In experiments on bulk AlSb (zincblende, F-43m), the smallest direct gap is 2.3 eV (0 K, at zone centre). According to DFT (PBE), the (110) facet of cubic aluminum antimonide (6.6 Å film) (remark: doubtful: the gap is so narrow that the bands may be crossed or inverted) has a theoretical direct band gap of 0.499 eV.
At the PBE0@PBE level, the (11-20) facet of trigonal AlBN$_{2}$ (P3m1, no. 156) (8.6 Å film) shows a theoretical direct band gap of 4.633 eV.
Experimentally, CdI2 (P63mc) has a smallest direct gap of 3.8 eV (at an unstated temperature, by optical reflectivity, on a single crystal). At the PBE+D3 level, a sheet of CdI2 (R-3m) (1 layer) shows a theoretical direct band gap of 2.752 eV.
According to r2SCAN meta-GGA, the (110) facet of beta-thorium tetrachloride (11.9 Å film) has a theoretical direct band gap of 4.108 eV.
At the HSE06+D3(BJ) level, the (010) facet of orthorhombic In$_{3}$PSb$_{2}$ (Imm2, no. 44) (6.7 Å film) shows a theoretical direct band gap of 1.353 eV.
When AlGaO3 (alloy, R-3c) is measured, the band gap is 6.45 eV (film, XPS energy-loss onset). At the DFT (PBEsol) level, the (11-20) facet of rhombohedral AlGaO$_{3}$ (R3m, no. 160) (7.7 Å film) shows a theoretical direct band gap of 2.215 eV.
Measurements on bulk InSb (sphalerite, F-43m) find a band gap of 0.17 eV (300 K, direct). At the rev-vdW-DF2 level, the (110) facet of zincblende indium antimonide (F-43m, no. 216) (9.2 Å film) shows a theoretical direct band gap of 0.680 eV.
At the HSEsol level, the (11-20) facet of trigonal zinc silicon nitride (P3m1, no. 156) (9.1 Å film) shows a theoretical direct band gap of 2.305 eV.
According to DFT (PBE), the (111) facet of cubic lithium arsenide (Pm-3m, no. 221) (4.5 Å film) (remark: doubtful: the gap is so narrow that the bands may be crossed or inverted) has a theoretical direct band gap of 0.854 eV.
Experimentally, bulk CsCl (CsCl type, Pm-3m) has a band gap of 8.3 eV (mostly low-temperature values). According to DFT (PBEsol), the (001) facet of rocksalt cesium chloride (3.4 Å film) has a theoretical direct band gap of 4.525 eV.
As measured, HInO2 (Pmn21) has an optical gap of 3.7 eV (at an unstated temperature, by diffuse reflectance, on a powder). At the HSE06@PBE level, the (100) facet of orthorhombic HInO$_{2}$ (Pmn2$_{1}$, no. 31) (10.0 Å film) shows a theoretical direct band gap of 3.114 eV.
When bulk C (diamond, Fd-3m) is measured, the smallest direct gap is 7.02 eV (single crystal, 295 K, reflectance). At the DFT (PBEsol) level, the (001) facet of cubic carbon (Ia-3, no. 206) (6.7 Å film, hydrogen-capped) shows a theoretical direct band gap of 2.578 eV.